Simulation summary

formula	symmetry	expt.	method	volume [Å³/atom]
cubic double perovskite Sr2MgWO6	-	-	PET-MAD-S 1.6 (machine-learned potential)	12.4
orthorhombic Hf3AlN	Cmcm	-	PBE	16.8
cubic ordered Cd0.25Hg0.75Te	P-43m	-	optB88-vdW	37.2
monoclinic ordered Hf0.5Zr0.5SeTe	C2/m	-	PBE+D3(BJ)	26.5
rock-salt AgCl	-	volume = 21.33 Å³/atom (diffraction)	MACE-MPA-0+D3(BJ) (machine-learned potential)	21.1
cubic BiSi3	Im-3m	-	PBEsol	20.4
ilmenite NaNbO3	-	volume = 12.83 Å³/atom (diffraction)	SevenNet-0+D3(BJ) (machine-learned potential)	13.0
monoclinic In2AlSb3	Pm	-	MACE-MPA-0 (machine-learned potential)	33.9
hexagonal AuAg3	P6_3/mmc	-	PET-OMat-S (machine-learned potential)	17.9
orthorhombic VOCl	Pmmn	volume = 16.44 Å³/atom (diffraction)	PBE+D3(BJ)	16.1
orthorhombic Sr2CuO3	Immm	volume = 14.54 Å³/atom (diffraction)	PBE	14.9
Nb5SbO6	I4/mmm	-	MACE-MPA-0 (machine-learned potential)	13.5